DFT results

PBE+rVV10L predicts that tungsten monophosphide (P-6m2, hexagonal) has an electronic DOS g(EF) of 0.382 states/eV per atom and a ⟨vF⟩ of 6.800 10⁵ m/s.
r2SCAN predicts that AgAu7 (Pmmm, orthorhombic) (uniaxial strain ε = -0.75% along [001]) has an electronic DOS g(EF) of 0.267 states/eV per atom.
Experimentally, unstrained GeTe (R3m) has a shear modulus of 20 GPa (resonant ultrasound spectroscopy at room temperature). Experimentally, unstrained GeTe (rhombohedral, R3m) has a Young's modulus of 58.5 GPa (ceramic, 300 K, derived from ultrasonic sound velocities). PBEsol predicts that GeTe (Fm-3m) (on the lattice of MnTe) has an electronic DOS g(EF) of 0.143 states/eV per atom, a modulus of rigidity (Hill average) of 49.22 GPa, a Hill Young's modulus EH of 127.7 GPa, an elastic tensor component C11 of 294.6 GPa, an elastic tensor component C12 of 9.59 GPa and an elastic tensor component C44 of 19.49 GPa.
PBEsol gives layered lithium nickel dioxide (R-3m, rhombohedral) (keeping the LiMoO2 lattice) an electronic DOS g(EF) of 0.512 states/eV per atom, a ⟨vF⟩ of 2.069 10⁵ m/s, a spin polarization near the Fermi level of 100 % and a largest local spin magnetic moment μ_spin of 0.743 μB.
When TiB2 (P6/mmm) is measured, the shear modulus is 263 GPa (isotropic average), the Young's modulus is 570 GPa (ceramic, 298 K), the C11 is 690 GPa (hexagonal, single crystal, 298 K), the C12 is 48.98 GPa (single crystal, 300 K) and the C13 is 95.25 GPa (single crystal, 300 K). PBE predicts that AlB2-type titanium diboride (P6/mmm, hexagonal) has an electronic DOS g(EF) of 0.142 states/eV per atom, a modulus of rigidity (Hill average) of 257.6 GPa, a Hill Young's modulus EH of 576.9 GPa, an elastic tensor component C11 of 649.8 GPa, an elastic tensor component C12 of 67.50 GPa and an elastic tensor component C13 of 102.1 GPa.
r2SCAN gives Co2AsBr (P3m1, trigonal) (at 4 gigapascals) an electronic DOS g(EF) of 0.377 states/eV per atom, a ⟨vF⟩ of 2.998 10⁵ m/s, a spin polarization near the Fermi level of -23.03 % and a largest local spin magnetic moment μ_spin of 1.835 μB.
PBE gives δ′-niobium(III) nitride (ε_biax = -1% in the (11-20) plane) an electronic DOS g(EF) of 0.195 states/eV per atom, a ⟨vF⟩ of 4.749 10⁵ m/s, a strain energy per atom of 4.524 meV atom⁻¹ and an average in-plane normal stress (+ tensile, − compressive) of -6.680 GPa.
When MnTe (P63/mmc) is measured, the ordered moment is 5 μB (NiAs type, for Mn). PBEsol predicts that alpha-manganese monotelluride has an electronic DOS g(EF) of 0.320 states/eV per atom, a ⟨vF⟩ of 3.221 10⁵ m/s and a largest local spin magnetic moment μ_spin of 3.776 μB.
PBE predicts that B2NSb (P3m1, trigonal) (ε_biax = +2% in the (0001) plane, all other strains zero) has an electronic DOS g(EF) of 0.234 states/eV per atom, a strain energy per atom of 7.504 meV atom⁻¹ and an average in-plane normal stress (+ tensile, − compressive) of 4.926 GPa.
vdW-DF-cx predicts that AuCdSb (P4/nmm, tetragonal) (at 4 gigapascals) has an electronic DOS g(EF) of 0.240 states/eV per atom.
WC predicts that Ga2Ba (P6/mmm, hexagonal) (keeping the CaGa2 lattice) has an electronic DOS g(EF) of 1.311 states/eV per atom and a ⟨vF⟩ of 2.888 10⁵ m/s.
PBEsol predicts that face-centered cubic elemental tantalum has an electronic DOS g(EF) of 1.173 states/eV per atom and a ⟨vF⟩ of 5.903 10⁵ m/s.
LDA gives WGeSi (I4mm, tetragonal) an electronic DOS g(EF) of 0.117 states/eV per atom.
LDA gives TiMoSe4 (P2/m) (remark: doubtful) an electronic DOS g(EF) of 0.615 states/eV per atom.
rev-vdW-DF2 predicts that CdGeS2 (I4/mcm) (+1.2% biaxial strain in the (001) plane) has an electronic DOS g(EF) of 0.357 states/eV per atom, a strain energy per atom of 0.360 meV atom⁻¹ and an average in-plane normal stress (+ tensile, − compressive) of 0.284 GPa.
LDA (VWN) predicts that CoMn (P4/mmm, tetragonal) (ε_biax = -3% in the (110) plane) has an electronic DOS g(EF) of 1.352 states/eV per atom, a ⟨vF⟩ of 3.135 10⁵ m/s, a spin polarization near the Fermi level of 10.45 % and a largest local spin magnetic moment μ_spin of 0.518 μB.
LDA gives MoReTe4 (P-6m2) (at 6 GPa) (remark: doubtful: the k-mesh, or the interpolation on it, may be too coarse) an electronic DOS g(EF) of 0.671 states/eV per atom.
PBE predicts that ZnCu7 (P2/m, monoclinic) (ε_biax = +1.6% in the (001) plane, all other strains zero) has an electronic DOS g(EF) of 0.285 states/eV per atom, a strain energy per atom of 5.357 meV atom⁻¹ and an average in-plane normal stress (+ tensile, − compressive) of 4.514 GPa.
r²SCAN+SOC gives SnPbAu4P4 (Amm2, orthorhombic) an electronic DOS g(EF) of 0.316 states/eV per atom.
PBE gives Cd3Pd3Sb2 (Pm, monoclinic) an electronic DOS g(EF) of 0.394 states/eV per atom.
PBE predicts that vanadium(III) nitride (P63mc, hexagonal) (ε_biax = +0.5% in the (0001) plane) has an electronic DOS g(EF) of 0.505 states/eV per atom, a ⟨vF⟩ of 2.223 10⁵ m/s, a strain energy per atom of 0.491 meV atom⁻¹ and an average in-plane normal stress (+ tensile, − compressive) of 1.332 GPa.
PW91 predicts that simple cubic elemental antimony (at 0.5 gigapascals) has an electronic DOS g(EF) of 0.487 states/eV per atom and a ⟨vF⟩ of 15.96 10⁵ m/s.
r2SCAN predicts that InYN2 (P4/mmm, tetragonal) (ε_biax = +1% in the (001) plane) has an electronic DOS g(EF) of 0.008 states/eV per atom, a strain energy per atom of 2.481 meV atom⁻¹ and an average in-plane normal stress (+ tensile, − compressive) of 3.072 GPa.
r²SCAN+rVV10 gives InZnPdCo (F-43m, cubic) (at 4 gigapascals) an electronic DOS g(EF) of 0.431 states/eV per atom, a ⟨vF⟩ of 7.511 10⁵ m/s, a spin polarization near the Fermi level of -36.57 % and a largest local spin magnetic moment μ_spin of 1.882 μB.